MgO4Zn3 (P3m1) by PBE => cell volume per atom 12.3 A^3/atom
ScAl2N3 (P63mc) by PBEsol => cell volume per atom 11.6 A^3/atom
CdI2-type tin(IV) selenide by LDA => cell volume per atom 24.5 A^3/atom [experiment: volume = 25.64 Å³/atom (diffraction)]
indium(III) phosphide (P63/mmc) by r2SCAN => cell volume per atom 21.1 A^3/atom [experiment: InP (F-43m): volume = 25.27 Å³/atom (diffraction)]